Computed values

Crystal & Space group & Case & Functional & Result & observed \\
\hline
Ti3HfN2 & #31 & - & r2SCAN & a-axis length 3.084 Å; b-axis length 10.07 Å; cell length c 5.047 Å & - \\
Al4NiRhRu2 & #166 & - & PBE & a-axis length 4.205 Å; cell length c 20.59 Å & - \\
In6As5Sb & #6 & - & r2SCAN & a-axis length 7.586 Å; b-axis length 4.371 Å; cell length c 10.71 Å & - \\
Cd4S2SeTe & #156 & Ga substitutional on Cd (next to 1 S and 3 Se), substitution level 1/16 & PBEsol & a-axis length 4.271 Å; cell length c 13.96 Å; average distance from the dopant site to its 4 nearest neighbors 2.468 Å; ΔV/V (per-atom volumes) -0.197 % & - \\
PdCuP & P-62m & S substituting for P (9-fold site), 16.7% S & r2SCAN & a-axis length 6.215 Å; cell length c 3.695 Å; average distance from the dopant site to its 9 nearest neighbors 2.585 Å; ΔV/V (per-atom volumes) 1.357 % & - \\
MnSbSe2I & #12 & - & r2SCAN & a-axis length 13.47 Å; b-axis length 4.044 Å; cell length c 10.26 Å & a = 13.319, b = 4.036, c = 10.105 Å (153 K, X-ray diffraction, on the paper's own axes) \\
NbTaO5 & #10 & As substitutional on O (site 5 of 6), 5% As doping & r2SCAN & a-axis length 5.408 Å; b-axis length 3.604 Å; cell length c 12.30 Å; average distance from the dopant site to its 2 nearest neighbors 2.653 Å; ΔV/V (per-atom volumes) -0.668 % & - \\
BiSb3 & #160 & Ge substitutional on Sb (next to 6 Sb), substitution level 1/21 & PBEsol & a-axis length 4.334 Å; cell length c 22.72 Å; average distance from the dopant site to its 6 nearest neighbors 2.986 Å; ΔV/V (per-atom volumes) -1.075 % & - \\